First-principles data

* Al2SeS, sheet: DFT-PBEsol VBM depth below vacuum 6.04 eV
* RuBiO₃ in Pm3̄m: DFT-PBE D_calc 9.426 g/cm3, average nearest-neighbour interatomic distance 2.155 Å, lattice parameter a 3.981 Å, mean Ru-site bond distance (CN = 6) 1.990 Å
* Cu₂CrP₂O₈ in P1̄: PBE+U net magnetization 0.00 μ_B/atom
* cubic perovskite BaTiO₃, at 1.5 GPa: DFT-PBE mean atomic volume 12.9 Å³ per atom; vs measured: BaTiO3 (Pm-3m) at ambient pressure: volume = 13.14 Å³/atom (298 K, diffraction)